First-principles data

With DFT-PBEsol, we obtain for Li2H2SeO5 (P21) an atomic volume of 11.2 Å³/atom. In the lab, it shows a volume of 11.30 Å³/atom (293 K, diffraction).
With SevenNet-l3i5 (machine-learned potential), we obtain for Sc2InAl2N5 (Immm) an atomic volume of 10.8 Å³/atom.
With rev-vdW-DF2, we obtain for TiMoS3Se (P3m1) (ε_biax = +0.75% in the (0001) plane) an atomic volume of 19.2 Å³/atom.
Calculations on Pb2ScNbO6 (Pmm2) with MACE-MPA-0 (machine-learned potential) yield an atomic volume of 14.5 Å³/atom.
Calculations on CsScMo2O8 (P-3m1) (-1% [1-100] uniaxial strain) with DFT-PBE yield an atomic volume of 20.9 Å³/atom.
Calculations on CoNiAu2Sn4 (C2/m) with DFT-r2SCAN yield an atomic volume of 19.4 Å³/atom.
Calculations on SrAl6HfO12 (C2) (-1.5% biaxial strain in the (001) plane) with SevenNet-l3i5+D3(BJ) (machine-learned potential) yield an atomic volume of 11.6 Å³/atom.
With PET-OMAD-S (machine-learned potential), we obtain for AgCu2Al3O6 (C2/m) (-1.5% biaxial strain in the (001) plane) an atomic volume of 10.1 Å³/atom.
With DFT-PBEsol, we obtain for Ga2AlP3 (P3m1) (P3m1 chemical order, 33% hetero-pairs) an atomic volume of 20.2 Å³/atom.
Calculations on ZrVC2 (P4/mmm) (ε_biax = +3% in the (001) plane) with PET-OMat-S (machine-learned potential) yield an atomic volume of 11.7 Å³/atom.
With DFT-r2SCAN, we obtain for Ba2ZrPbO6 (Fm-3m) an atomic volume of 15.3 Å³/atom.
With r2SCAN+rVV10, we obtain for Sn2Sb2Te5 (R3m) (ε_biax = -1% in the (0001) plane) an atomic volume of 32.8 Å³/atom.
With DFT-PBEsol, we obtain for LiNbO3 (C2/m) (-0.8% [010] uniaxial strain) an atomic volume of 11.9 Å³/atom. Experiment gives unstrained LiNbO3 (R3c) a volume of 10.62 Å³/atom (diffraction).
Calculations on cubic BaCl2 (Fm-3m) (+1% [001] uniaxial strain) with PBE+D3(BJ) yield an atomic volume of 32.7 Å³/atom. When unstrained BaCl2 (Fm-3m) is measured, the volume is 32.95 Å³/atom (diffraction).
Calculations on Co3Cu (P4/mmm) with EAM (force field) yield an atomic volume of 11.3 Å³/atom.
Calculations on CsKMgSe2 (P-4m2) with PET-OMat-S+D3(BJ) (machine-learned potential) yield an atomic volume of 33.5 Å³/atom.